DFT results

CsPbCl3 (cesium lead trichloride) [Pnma] | r2SCAN (remark: doubtful: it includes the strain energy of another functional's geometry) | relative energy E_rel (reference: Pm-3m structure): 0.21 meV atom⁻¹
TiSi (titanium monosilicide) [Cmmm], (001) biaxial strain, ε = +0.75% | r2SCAN | mean atomic volume: 14.5 Å^3/atom
YLiS2O8 [Amm2], P = 15 GPa | LDA | maximum first-shell bond length around oxygen: 1.480 angstrom | volume change: -12.23 %
Li3In2 [R-3m] | PBE | mean atomic volume: 19.1 Å^3/atom [expt.: volume = 19.18 Å³/atom (diffraction)]
Ga6PAs2Sb3 [Pm], -0.75% axial strain in the [001] direction | PBE | total energy per atom referenced to zero strain: 0.496 meV atom⁻¹ | longitudinal stress in uniaxial tension (+) or compression (−): -0.710 GPa
InGaAsSb [R3m], -2% axial strain in the [0001] direction | PET-OMat-S (machine-learned potential) | total energy per atom referenced to zero strain: 2.820 meV atom⁻¹ | longitudinal stress in uniaxial tension (+) or compression (−): -1.482 GPa
MoSSe [P63mc] | PET-OMat-S (machine-learned potential) (remark: doubtful: it includes the strain energy of another functional's geometry) | formation energy from the elements: -0.76 eV/atom
MoReS4 [P-6m2] | PBE+D3(BJ) | formation energy from the elements: -0.70 eV/atom
Mg4SeTe3 [P3m1], -1% biaxial strain in the (0001) plane | PBE | out-of-plane strain ε_⊥ for the (0001) orientation: 0.847 %
MnFePtCo5 [Pmmm] | SCAN | average DOS within approximately ±0.2 eV of the Fermi level: 0.557 states/eV per atom | degree of spin polarisation around E_F: -45.01 % | maximum site-projected spin moment: 3.624 μB
VNiCu [Imm2], -3% axial strain in the [001] direction | PET-OMat-S (machine-learned potential) | mean atomic volume: 11.6 Å^3/atom
CrAl3O6 [R3], P = 6 GPa | PBE | maximum site-projected spin moment: 2.364 μB
ScIn2AlN4 [P-42m] | r2SCAN | Hill-averaged shear modulus G_H: 62.39 GPa | Hill Young's modulus E_H: 165.3 GPa | c11: 214.2 GPa | c12: 132.8 GPa | c13: 133.4 GPa
TiMnS4 [P2_1/c] | MACE-MPA-0 (machine-learned potential) (remark: without LO-TO splitting) | highest-frequency Γ mode without LO–TO splitting: 297 cm-1
SnSiO4 [Cmmm], +1% axial strain in the [100] direction | PBE | total energy per atom referenced to zero strain: 1.081 meV atom⁻¹ | longitudinal stress in uniaxial tension (+) or compression (−): 3.678 GPa
zinc-blende SnGe | PW91 | mean atomic volume: 30.5 Å^3/atom
MoN (molybdenum mononitride) [P6_3/mmc], (0001) biaxial strain, ε = -0.8% | PBE | mean atomic volume: 10.0 Å^3/atom [expt.: unstrained MoN (P63mc): volume = 10.01 Å³/atom (diffraction)]
Mg2SnSiN4 [I-4], (001) biaxial strain, ε = +2% | vdW-DF-C09 | calculated E_g (direct): 2.526 eV
ZrPtGe [F-43m] | PBEsol (remark: without LO-TO splitting) | highest-frequency Γ mode without LO–TO splitting: 213 cm-1
Fe2Co4InGe [R-3m] | PBE | maximum site-projected spin moment: 2.883 μB
HgZnTe2 [R3m], (11-20) biaxial strain, ε = +1% | PBEsol | lattice constant c: 44.18 angstrom | ρ_calc: 6.850 g cm⁻³ | mean nearest-neighbour distance: 2.707 angstrom | distance from mercury to the closest atom in its first coordination shell: 2.792 angstrom | maximum first-shell bond length around mercury: 2.815 angstrom | out-of-plane strain ε_⊥ for the (11-20) orientation: -0.850 %
KLaHfScO6 [F-43m] | vdW-DF-C09 (remark: doubtful: it includes the strain energy of another functional's geometry) | formation energy from the elements: -3.25 eV/atom
MnFe2PdNi2 [Cm] | PBEsol | mean atomic volume: 11.9 Å^3/atom
K3W4S12 [Im-3m], P = 8 GPa | PBEsol | average DOS within approximately ±0.4 eV of the Fermi level: 0.399 states/eV per atom
AlBNP [P-6m2], +3% axial strain in the [11-20] direction | PBE+D3(BJ) | calculated E_gap: 0.15 eV
InTe (indium(II) telluride) [P6_3/mmc] | PBE+D3 (remark: without LO-TO splitting) | highest-frequency Γ mode without LO–TO splitting: 207 cm-1
Co3Ag [P-6m2] | PBE | average DOS within approximately ±0.2 eV of the Fermi level: 0.966 states/eV per atom | mean Fermi velocity ⟨v_F⟩: 2.874 10⁵ m/s | degree of spin polarisation around E_F: -66.66 % | maximum site-projected spin moment: 1.704 μB
β-molybdenum digermanide, (001) plane strained biaxially by +1%, remaining dimensions unchanged | PBEsol (remark: without LO-TO splitting) | highest-frequency Γ mode without LO–TO splitting: 264 cm-1
GeSnS2Se2, two-dimensional (2D) nanosheet, +2.4% uniaxial strain along the shortest lattice vector, other dimensions fixed | GLLB-SC | CBM effective mass: 0.37 m0
Cu6Ir3Pt [P-6m2], (0001) biaxial strain, ε = +2.4% | PET-OMAD-S (machine-learned potential) | total energy per atom referenced to zero strain: 19.11 meV atom⁻¹ | average in-plane stress (σ_xx + σ_yy)/2 (tensile > 0): 9.243 GPa
Mo2VS4Se2, two-dimensional (2D) nanosheet | PBEsol | average DOS within approximately ±0.2 eV of the Fermi level: 0.508 states/eV per atom
Cu2CrNb2O8 [C2/c] | PBE+U | unit-cell edge length a: 19.47 angstrom | unit cell dimension b: 5.815 angstrom | lattice constant c: 5.253 angstrom | β (conventional cell): 90.90 degrees